Calculated properties

Cd6SSe3Te2 [No. 156]
functional: DFT-PBEsol
remark: without LO-TO splitting
highest zone-center phonon: 205 cm⁻¹

Ga8SnGeO16 [No. 2]
functional: MACE-MPA-0+D3(BJ) (machine-learned potential)
remark: without LO-TO splitting
highest zone-center phonon: 742 cm⁻¹

Ti2PdZn [No. 123], +2% biaxial strain in the (001) plane
functional: MACE-MPA-0 (machine-learned potential)
remark: without LO-TO splitting
highest zone-center phonon: 204 cm⁻¹

Y3C2Br [No. 164]
functional: PET-OMat-S (machine-learned potential)
remark: without LO-TO splitting
highest zone-center phonon: 514 cm⁻¹

α2-Ti3Ga, +1.5% biaxial strain in the (0001) plane, other dimensions held
functional: DFT-PBEsol
remark: without LO-TO splitting
highest zone-center phonon: 273 cm⁻¹

ordered Ge0.5Si0.5O2 [No. 82]
functional: DFT-PBE
remark: without LO-TO splitting
highest zone-center phonon: 981 cm⁻¹

MoSnTe4 [No. 10]
functional: optB88-vdW
remark: without LO-TO splitting
highest zone-center phonon: 184 cm⁻¹

vacancy-ordered double perovskite Cs2TeCl6, +1% biaxial strain in the (001) plane
functional: DFT-PBEsol
remark: without LO-TO splitting
highest zone-center phonon: 277 cm⁻¹
experimental value: unstrained Cs2TeCl6 (Fm-3m): highest zone-centre phonon 289 cm⁻¹ (single crystal, Raman)

ordered K0.5Li0.5Te [No. 194]
functional: AM05
remark: without LO-TO splitting
highest zone-center phonon: 196 cm⁻¹

ZrGeSi2O8 [P3m1]
functional: rigid-ion Morse (force field)
remark: without LO-TO splitting
highest zone-center phonon: 1161 cm⁻¹

tetragonal BaTiO3 [P4mm], +2.4% biaxial strain in the (100) plane, other dimensions held
functional: rigid-ion Morse (force field)
remark: doubtful; without LO-TO splitting
highest zone-center phonon: 612 cm⁻¹
experimental value: unstrained BaTiO3 (tetragonal perovskite, P4mm): highest zone-centre phonon 520 cm⁻¹ (powder, 300 K, Raman spectroscopy)

rock-salt SrO [Fm-3m], +2% uniaxial strain along [001], other dimensions held
functional: DFT-PBEsol
remark: without LO-TO splitting
highest zone-center phonon: 210 cm⁻¹
experimental value: unstrained SrO (Fm-3m): highest zone-centre phonon 224 cm⁻¹

β-Si3N4 [P63/m], +2.4% biaxial strain in the (0001) plane
functional: DFT-PBEsol
remark: without LO-TO splitting
highest zone-center phonon: 997 cm⁻¹
experimental value: unstrained Si3N4 (beta, P63/m): highest zone-centre phonon 1045 cm⁻¹ (ceramic, 300 K, micro-Raman)

Fe2CoNi [No. 119]
functional: PET-OMat-S (machine-learned potential)
remark: without LO-TO splitting
highest zone-center phonon: 296 cm⁻¹

zinc-blende AlSb, -1.5% biaxial strain in the (001) plane
functional: DFT (LDA)
remark: without LO-TO splitting
highest zone-center phonon: 324 cm⁻¹
experimental value: unstrained AlSb (F-43m): highest zone-centre phonon 319 cm⁻¹ (infrared reststrahlen reflectivity)

MgSn5O6 [No. 6]
functional: MACE-MPA-0+D3(BJ) (machine-learned potential)
remark: without LO-TO splitting
highest zone-center phonon: 517 cm⁻¹